First-principles data

rev-vdW-DF2 predicts that WMoTe4 (No. 187) (pressure: 3 GPa) has a relative change in volume ΔV/V_0 of -6.039 %.
GGA-PBEsol predicts that MoAs (I41md) has a formation energy per atom of -0.24 eV/atom.
GGA-PBEsol gives ScBi2FeO6 (No. 146) (remark: not the ground state; doubtful) a m_e* of 3.37 m₀.
GGA-PBEsol predicts that L10 TiGa (ε_biax = +2.4% in the (001) plane, all other strains zero) has an average nearest-neighbor distance of 2.804 Å, a shortest Ga nearest-neighbour distance of 2.804 Å and a longest Ga bond length in the first coordination shell of 2.846 Å.
optB88-vdW predicts that Ba2FeTaO6 (No. 225) has a magnetic moment per atom of 0.50 Bohr magnetons per atom.
MACE-MPA-0 (machine-learned potential) gives NaBiS2 (No. 123) a configurational energy (I41/amd ordering taken as zero) of 72.79 meV per atom.
GGA-PBE predicts that Sn8S2Se3Te3 (No. 25) has an atomic volume of 29.8 Å³/atom.
PET-OMat-S (machine-learned potential) predicts that ScCuCdAl (No. 216) (remark: without LO-TO splitting) has a top zone-centre optical mode of 279 cm⁻¹.
r²SCAN gives Ti2Ni (Fd-3m) an electronic density of states near the Fermi level (within about 0.4 eV) of 1.299 states/eV per atom.
r2SCANh predicts that Al5InN6 (No. 164) (applied [1-100]–[0001] shear of +1.8%) has a calculated E_g (direct) of 4.868 eV.
r²SCAN gives HfN (No. 194) an electronic density of states near the Fermi level (within about 0.2 eV) of 0.248 states/eV per atom.
GGA-PBE gives NiAs-type VP an atomic volume of 13.4 Å³/atom. When it is measured, the volume is 13.62 Å³/atom (diffraction).
GGA-PBE predicts that Zn2AsBr (R-3m) has an atomic volume of 21.2 Å³/atom.
DFT-LDA gives Pt3Pd4NiSi8 (No. 6) (uniaxial strain ε = -1.5% along [100]) a lattice constant a of 5.410 Å, a b lattice parameter of 3.515 Å, a unit-cell edge length c of 11.87 Å, a mass per unit volume of 9.522 g/cm³, an average nearest-neighbor distance of 2.380 Å and a shortest Pt nearest-neighbour distance of 2.355 Å.
GGA-PBEsol gives RbTa2O5 (Pmmn) (on the lattice of RbV2O5) an electronic density of states near the Fermi level (within about 0.4 eV) of 0.216 states/eV per atom.
HSE gives a sheet of WS2 (strained +1% along both in-plane axes) a calculated band gap of 2.26 eV.
GGA-PBEsol gives CaCoCO2 (No. 123) a magnetic moment per atom of 0.13 Bohr magnetons per atom.
GGA-PBEsol gives Hf3Fe6Sn2C (No. 164) a mass per unit volume of 11.55 g/cm³, an average nearest-neighbor distance of 2.423 Å, a lattice constant a of 4.269 Å, a unit-cell edge length c of 10.20 Å and an average first-shell bond length around the Hf site of 2.548 Å.
rVV10 gives CrPtS4 (No. 10) a formation energy per atom of -0.55 eV/atom.
MACE-MPA-0+D3(BJ) (machine-learned potential) predicts that Ce3TiO8 (No. 12) has a formation energy per atom of -3.43 eV/atom.
WC predicts that KLaTi2Se6 (P4/mmm) has an electronic density of states near the Fermi level (within about 0.2 eV) of 0.339 states/eV per atom.
GGA-PBE gives Sc5N4P (No. 166) ((11-20)-plane biaxial strain: +3%) an electronic density of states near the Fermi level (within about 0.2 eV) of 0.174 states/eV per atom and a mean in-plane stress (negative in compression) of 8.940 GPa.
DFT-LDA predicts that Mg2CeCu9 (No. 194) ((11-20)-plane biaxial strain: -1%) has a lattice constant a of 4.876 Å, a unit-cell edge length c of 15.58 Å, a mass per unit volume of 7.802 g/cm³, an average nearest-neighbor distance of 2.489 Å, a shortest Ce nearest-neighbour distance of 2.808 Å and a longest Ce bond length in the first coordination shell of 3.404 Å. In the lab, unstrained Mg2CeCu9 (hexagonal, ordered CeNi3-derived, P63/mmc) shows a = 5.05, c = 16.29 Å (300 K, powder x-ray diffraction).
HSE03 gives a sheet of TiSnS2Se2 (lattice parameters set to HfSnS2Se2 values) (remark: doubtful: this k-mesh is coarse for a metal) an EA of 6.14 eV.
HSE03 gives Mo2SeTe3 (P3m1) a calculated band gap of 0.48 eV.
PET-OMat-S (machine-learned potential) predicts that LaNiSnH2 (No. 194) (uniaxial strain ε = -3% along [0001]) has a ΔE vs. the undeformed cell of 3.804 meV per atom and a σ (uniaxial, tension positive) of -2.569 GPa.
PBE0@PBE gives Al4Te2SeS (No. 156) ((0001)-plane biaxial strain: -0.8%) a calculated band gap of 2.16 eV.
GGA-PBE predicts that HfZrGe2O8 (I-4) (at 2.5 GPa) has a lattice constant a of 4.896 Å, a unit-cell edge length c of 10.59 Å, a mass per unit volume of 7.103 g/cm³, an average nearest-neighbor distance of 1.857 Å, a shortest Ge nearest-neighbour distance of 1.800 Å and a longest Ge bond length in the first coordination shell of 1.801 Å.
GGA-PBEsol gives ZnTe (No. 180) a lattice constant a of 4.266 Å, a unit-cell edge length c of 9.575 Å, a mass per unit volume of 6.371 g/cm³ and an average nearest-neighbor distance of 2.664 Å. In the lab, ZnTe (F-43m) shows a density of 5.51 g/cm³ (300 K).
PET-OMat-S (machine-learned potential) predicts that Pt2Cu3 (No. 166) ((11-20)-plane biaxial strain: +2%) has a ΔE vs. the undeformed cell of 10.23 meV per atom and a mean in-plane stress (negative in compression) of 5.862 GPa.
PW91 predicts that VF2 (No. 136) ((001)-plane biaxial strain: +1%) has a min. optical phonon freq. at Γ (imag. as negative) of 39.30 cm⁻¹.
PET-OMAD-S (machine-learned potential) predicts that Cr4ZnSiC2 (No. 187) ((0001)-plane biaxial strain: +0.8%) has an atomic volume of 10.6 Å³/atom.